Calculated properties

HSE06 hybrid DFT run on Ti3Mn8Al in P3m1, #156, vanadium-for-Ti substitution (next to 3 Al, 12 Mn and 1 Ti), 1/9 substitution (remark: doubtful: the cells may differ in a second way, such as a distortion that only some of them made, so their differences needn't come from the stated change) finished: substitution energy = 0.35 eV
DD-r²SCANH run on CuAlCl4 in I-4, #82, Zn-for-Cu substitution, 20% Zn doping (remark: doubtful) finished: calculated widest gap near the Fermi level = 3.378 eV; vs lab value: undoped CuAlCl4 (P-42c): optical gap = 4.39 eV (powder, diffuse reflectance)
r2SCAN meta-GGA run on Ca3PdAg2 in P4/mmm, #123 finished: density of states within about 0.4 eV of the Fermi level = 0.536 states/eV per atom
DFT (PBEsol) run on InGa2AlP4 in P-42m finished: energy of formation = -0.38 eV/atom
DFT (PBEsol) run on Y4Au5In (110) surface in P4/mmm, #123, 5.0 Å thick film finished: surface energy = 0.95 J/m2
HSE06 hybrid DFT run on Ta2Pd3 in I4/mmm, (110) surface, 4.0 Å film (remark: doubtful: it includes the strain energy of another functional's geometry) finished: surface energy = 2.18 J/m2
DFT (PBEsol) run on DyVO4 (001) surface in I41/a, #88, 8.3 Å thick film finished: largest spin moment on one atom = 4.886 μB
PET-OMat-S (machine-learned potential) run on MgZnGe2P4 in I-4 finished: energy of formation = -0.26 eV/atom
r2SCAN meta-GGA run on ordered In0.6Al0.4Sb (100) surface in I-4m2, #119, 6.8 Å thick film finished: ionization energy = 4.85 eV
DFT (PBEsol) run on KCaBiI6 in P312, #149 finished: elastic constant C33 = 9.95 GPa, elastic constant C44 = 3.80 GPa, Poisson's ratio (Hill average) = 0.343, longitudinal speed of sound in a polycrystal = 1.867 km/s, transverse speed of sound in a polycrystal = 0.913 km/s, elastic Debye temperature = 85.83 K
HSE12 run on MgYSc2Zn4 in R-3m, #166 finished: density of states within about 0.4 eV of the Fermi level = 0.467 states/eV per atom
DFT (PBEsol) run on TaPt2 (110) surface in Immm, #71, 11.4 Å thick film finished: work function = 4.96 eV
LDA+U run on Rb2VF2Br4 in I4/mmm, (101) surface, 11.6 Å film finished: net moment = 0.11 μB/atom
HSE12 run on Al2BAs3 in Imm2, (010) surface, 5.7 Å film (remark: doubtful: it includes the strain energy of another functional's geometry) finished: surface energy = 1.15 J/m2
DFT (PBEsol) run on Y5Sc4Rh4 (110) surface in I4/m, #87, 8.3 Å thick film finished: work function = 2.90 eV
r²SCAN+rVV10 run on tetragonal scheelite BiVO4 in I41/a, #88, Nb-for-Bi substitution, 1/4 substitution finished: calculated widest gap near the Fermi level = 1.471 eV, calculated gap between filled and empty levels = 0.023 eV
MACE-MPA-0 (machine-learned potential) run on In4AlPSb4 in Cm, neutral Al-on-In antisite (site 4 of 4), 30-atom cell, from the pure elements finished: defect formation energy = -0.15 eV
r2SCAN meta-GGA run on Pd2Sn4Sb in R-3m, (10-11) surface, 7.7 Å film finished: density of states within about 0.2 eV of the Fermi level = 0.481 states/eV per atom
HSE06 hybrid DFT run on Ti4CuTe8 in F-43m, #216 finished: volume = 26.9 Å³/atom
optPBE-vdW run on PdNF in P-1, #2, S-for-F substitution, 1/12 substitution (remark: doubtful: it includes the strain energy of another functional's geometry) finished: substitution energy = 1.75 eV
MACE-MPA-0 (machine-learned potential) run on K2AgAuSe2 in Amm2, #38 finished: volume = 28.8 Å³/atom
HLE16 run on ordered GaP0.875As0.125 in P3m1, #156, neutral vacancy on the Ga sublattice (site 2 of 8), simulation box of 48 atoms finished: calculated gap between filled and empty levels = 0.000 eV
HSE06 hybrid DFT run on Hf4GeC2P (11-20) surface in P-6m2, #187, 5.0 Å thick film finished: calculated band gap = 0.00 eV
MACE-MPA-0 (machine-learned potential) run on MnRh6Al5 in Cmmm, #65 finished: volume = 13.7 Å³/atom
r2SCAN meta-GGA run on ordered Mg0.5Cd0.5S0.5Se0.5 in P3m1, #156, Ag-for-Mg substitution (next to 4 Se), 1/8 substitution finished: lattice constant a = 4.176 Å, lattice constant c = 13.69 Å, mean distance from the doped site to its 4 nearest neighbours = 2.627 Å, change in volume per atom = 0.175 %
r2SCAN meta-GGA run on Zr2Ta3Ir (10-10) surface in P63/mmc, #194, 14.3 Å thick film finished: calculated band gap = 0.00 eV
DFT (PBEsol) run on Ni4InSn6 in I-42m, (100) surface, 10.1 Å film finished: work function = 4.43 eV
r2SCAN meta-GGA run on HfWTi2O8 in Cmmm, (010) surface, 10.0 Å film finished: calculated band gap = 0.00 eV
r2SCAN meta-GGA run on Hf2ZrNbN4 in I-4m2, (100) surface, 9.0 Å film finished: calculated band gap = 0.00 eV
PET-OMat-S (machine-learned potential) run on ZrPtIn in F-43m, #216 finished: volume = 22.3 Å³/atom
r2SCAN meta-GGA run on LaPt, (110) surface slab, slab thickness of about 13 Å finished: work function = 3.12 eV
DFT (PBEsol) run on RhCo3 in Pm-3m, #221 finished: elastic Debye temperature = 487.9 K